compound & symmetry & case & theory & remark & result & observed \\
\hline
europium disilicide (EuSi$_{2}$) & P6/mmm & - & DFT-HSE06 & not the ground state; doubtful: it relaxed to a cell whose proportions differ from the given one's by over 8% & magnetic moment per atom 2.3 μ_B/atom & - \\
Fe$_{2}$Co & P$\bar{3}$m1 & biaxial ε$_{∥}$ = +3%, (0001) plane & DFT-r2SCAN & - & strain along the (0001) plane normal -1.286 % & - \\
Ni$_{2}$AuGa & P4/mmm & - & DFT-HSE06 & - & θ$_{D}$^el 350.4 K & - \\
TiCr$_{5}$ & C2/m & - & DFT-HSE06 & - & lowest ω$_{opt}$(Γ) (< 0 if imaginary) 195.2 1/cm & - \\
NbIr2Al & Fm-3m & - & DFT-PBEsol & without LO-TO splitting & highest phonon wavenumber at q = 0 (without LO–TO splitting) 274 1/cm & - \\
SrZnO2 & R-3m & +2.4% biaxial strain in the (0001) plane, other dimensions held & DFT-PBEsol & - & calculated lowest direct bandgap 2.947 eV & SrZnO2 (Pnma): band gap = 3.95 eV (nanostructure, optical absorption edge) \\
silver bismuth tungstate (AgBiW$_{2}$O$_{8}$) & P$\bar{1}$ & - & DFT-r2SCAN & - & electron effective mass m* 1.05 m0 & - \\
CaNi$_{2}$As$_{2}$ & I4/mmm & lattice fixed to that of CaRu$_{2}$As$_{2}$ & MS-B86bl & - & density of states N(E) averaged over approximately E$_{F}$ ± 0.2 eV 0.549 states/eV per atom & - \\